Formula; Space group; Theory; E_form [eV per atom]; experiment
Al7Si16BC16N8; P3m1; DFT-HSE06; -0.62; -
thulium aluminum garnet; Pm; DFT-r2SCAN; -3.53; -
Ge3Se4; C2/m; DFT-r2SCAN; -0.14; -
Ru3BiSb5; Pmn21; r2SCAN+rVV10; -0.23; -
K2InCr2HfSe8; C2/m; DFT-r2SCAN; -1.03; -
InHf9TaO21; P-1; DFT-r2SCAN; -3.56; -
TiV9O25; P1; r2SCAN+U; -2.32; -
Zr3C2Te; P63/mmc; DFT-r2SCAN; -1.02; -
Cs2CaMgCl6; Fm-3m; r2SCAN+rVV10; -2.52; -
Cs2ZnSnS4; Fddd; r2SCAN+rVV10; -1.09; -
CrB-type HfAl; -; DFT-r2SCAN; -0.45; formation enthalpy = -79.79 kJ/mol (direct synthesis calorimetry)
K2Sc6Se6S3; P63/mcm; DFT-r2SCAN; -1.98; -